Computed values

orthorhombic Be₂Cd₂S₃Se (Amm2, no. 38), at 5 gigapascals by PBEsol → static permittivity 9
monoclinic Cd₃PFI₂ (Pm, no. 6) by r2SCAN (remark: doubtful: this method may have relaxed the cell to another structure than the given one) → static permittivity 11
cubic barium aluminum tantalate (Fm3̄m, no. 225) by PBEsol → static permittivity 23
trigonal IrCsS₂ (P3̄m1, no. 164) by r2SCAN → static permittivity 11
tetragonal lithium oxide (P4₂/mnm, no. 136), (110)-plane biaxial strain: -3.6%, cell clamped out of plane by r2SCAN → static permittivity 7; vs measured: unstrained Li2O (Fm-3m): static permittivity 6 (at 7-15 GHz, before irradiation, microwave cavity perturbation)
hexagonal LiKSe (P6̄m2, no. 187) by PBEsol → static permittivity 8
hexagonal LuTeH (P6̄m2, no. 187) by r2SCAN+D4 → static permittivity 16
RbK2I3 (P-3m1) by r2SCAN → static permittivity 5
monoclinic potassium tellurite (Cc, no. 9) by PBEsol → static permittivity 7
rhombohedral Y₄Ca₂SO₇ (R3m, no. 160) by r2SCAN+D3(BJ)-ATM → static permittivity 14
tetragonal CuAcOTe (P4/nmm, no. 129), (001)-plane biaxial strain: +2%, cell clamped out of plane by PBEsol (remark: doubtful) → static permittivity 20
tetragonal ordered Rb₂Se₀.₅Te₀.₅ (P4/mmm, no. 123) by PBEsol → static permittivity 6
monoclinic InTlRb₂O₄ (P2/m, no. 10), (010)-plane biaxial strain: +2%, cell clamped out of plane by r2SCAN+D3(BJ)-ATM → static permittivity 13
Mg2V2O7 (C2/m), -1.5% biaxial strain in the (100) plane by PBEsol → static permittivity 79; vs measured: unstrained Mg2V2O7 (P-1): static permittivity 10.5 (polycrystal, microwave dielectric measurement)
tetragonal Ga₂InYN₄ (I4̄, no. 82), -2.4% biaxial strain parallel to (001) by PBEsol → static permittivity 12
cubic calcium metasilicate perovskite (Pm3̄m, no. 221), +2% strain along the [001] axis, no transverse cell relaxation by r2SCAN → static permittivity 23; vs measured: unstrained CaSiO3 (wollastonite, P-1): static permittivity 6.17 (293 K)